DFT results

- ordered WGe0.2Si1.8 (space group Fmm2), ε_[010] = -0.8%, uniaxial: DFT (PBE) cell parameter a 4.589 angstrom, lattice parameter b 22.74 angstrom, unit-cell parameter c 7.918 angstrom, ρ_calc 10.01 g/cm³, nearest-neighbor distance averaged over all atoms 2.607 angstrom, shortest W–neighbor distance in the first coordination shell 2.594 angstrom
- NiO (space group R-3m): DFT (PBEsol) cell parameter a 2.923 angstrom, unit-cell parameter c 7.089 angstrom, ρ_calc 7.094 g/cm³, nearest-neighbor distance averaged over all atoms 2.060 angstrom; vs observed: a = 4.18 Å (NaCl type, rhombohedrally distorted), density 6.853 g/cm³ (trigonal, 300 K, X-ray density)
- SnSb2S2Te2 (space group R3m): rev-vdW-DF2 cell parameter a 4.184 angstrom, unit-cell parameter c 38.49 angstrom, ρ_calc 5.819 g/cm³, nearest-neighbor distance averaged over all atoms 2.877 angstrom
- Sr2MgMn2F10 (space group C2/m): PBE+U cell parameter a 18.30 angstrom, lattice parameter b 6.082 angstrom, unit-cell parameter c 7.942 angstrom, cell angle beta (conventional cell) 109.6 °
- cubic YSn3: DFT (PBEsol) cell parameter a 4.645 angstrom, ρ_calc 7.373 g/cm³, nearest-neighbor distance averaged over all atoms 3.285 angstrom, shortest Y–neighbor distance in the first coordination shell 3.285 angstrom, distance from yttrium to the furthest atom in its first coordination sphere 3.285 angstrom; vs observed: a = 4.667 Å (experimental value quoted from Kawashima et al.)
- Ta-Nb-Co compound Ta2NbCo9 (space group P-3m1): DFT (PBE) cell parameter a 5.136 angstrom, unit-cell parameter c 6.292 angstrom, ρ_calc 11.38 g/cm³, nearest-neighbor distance averaged over all atoms 2.567 angstrom, shortest Ta–neighbor distance in the first coordination shell 2.567 angstrom, distance from tantalum to the furthest atom in its first coordination sphere 2.571 angstrom
- paraelectric LiTaO3, at 4 gigapascals: DFT (PBEsol) cell parameter a 5.141 angstrom, unit-cell parameter c 13.56 angstrom, ρ_calc 7.571 g/cm³, nearest-neighbor distance averaged over all atoms 1.938 angstrom; vs observed: LiTaO3 (3m, R3c) at ambient pressure: density 7.45 g/cm³ (single crystal); LiTaO3 (trigonal, R-3c) at ambient pressure: a = 5.22, c = 13.763 Å
- Cu2MnGaSe4 (copper manganese gallium selenide) (space group I-4), -1.6% isotropic strain within the (001) plane: DFT (PBE) cell parameter a 5.541 angstrom, unit-cell parameter c 11.61 angstrom, ρ_calc 5.289 g/cm³, nearest-neighbor distance averaged over all atoms 2.425 angstrom, shortest Cu–neighbor distance in the first coordination shell 2.412 angstrom, distance from copper to the furthest atom in its first coordination sphere 2.418 angstrom
- AgBiV4O12 (space group P-1), +3% uniaxial strain along [010]: DFT (PBE) cell parameter a 5.667 angstrom, lattice parameter b 7.506 angstrom, unit-cell parameter c 7.181 angstrom, ρ_calc 4.175 g/cm³, nearest-neighbor distance averaged over all atoms 1.796 angstrom, shortest V–neighbor distance in the first coordination shell 1.632 angstrom
- Pb2ZrSnO6 (lead zirconium tin oxide) (space group Pmm2): DFT (PBE) cell parameter a 4.149 angstrom, lattice parameter b 8.247 angstrom, unit-cell parameter c 4.240 angstrom, ρ_calc 8.246 g/cm³, nearest-neighbor distance averaged over all atoms 2.141 angstrom, shortest Zr–neighbor distance in the first coordination shell 1.976 angstrom
- Zr2Nb3C2N3 (space group Cm), +1.5% uniaxial strain along [100]: DFT (PBEsol) cell parameter a 10.66 angstrom, lattice parameter b 3.182 angstrom, unit-cell parameter c 7.747 angstrom, ρ_calc 7.692 g/cm³, nearest-neighbor distance averaged over all atoms 2.202 angstrom, shortest C–neighbor distance in the first coordination shell 2.157 angstrom
- La-Rh compound LaRh3 (space group R-3m), at 3 gigapascals: DFT (PBEsol) cell parameter a 5.244 angstrom, unit-cell parameter c 26.15 angstrom, ρ_calc 10.74 g/cm³, nearest-neighbor distance averaged over all atoms 2.713 angstrom, shortest La–neighbor distance in the first coordination shell 3.028 angstrom, distance from lanthanum to the furthest atom in its first coordination sphere 3.638 angstrom; vs observed: LaRh3 (PuNi3 type, high-temperature form, R-3m) at ambient pressure: a = 5.326, c = 26.46 Å (X-ray diffraction)
- TiMo (space group Cmmm), at 16 GPa: DFT (PBE) cell parameter a 3.088 angstrom, lattice parameter b 4.553 angstrom, unit-cell parameter c 4.195 angstrom, ρ_calc 8.098 g/cm³, nearest-neighbor distance averaged over all atoms 2.604 angstrom, shortest Ti–neighbor distance in the first coordination shell 2.604 angstrom
- HfVN2 (hafnium vanadium nitride) (space group P4/mmm): DFT (PBE) (remark: doubtful) cell parameter a 3.090 angstrom, unit-cell parameter c 4.375 angstrom, ρ_calc 10.23 g/cm³, nearest-neighbor distance averaged over all atoms 2.185 angstrom
- BaSi2 (barium silicide) (space group P6/mmm): DFT (PBEsol) cell parameter a 4.102 angstrom, unit-cell parameter c 5.014 angstrom, ρ_calc 4.398 g/cm³, nearest-neighbor distance averaged over all atoms 2.728 angstrom; vs observed: a = 4.39, c = 4.83 Å (diffraction); BaSi2 (orthorhombic BaSi2 type, Pnma): density 3.68 g/cm³
- WMoSe2Te2 (space group P3m1): rev-vdW-DF2 cell parameter a 3.418 angstrom, unit-cell parameter c 13.54 angstrom, ρ_calc 8.400 g/cm³, nearest-neighbor distance averaged over all atoms 2.613 angstrom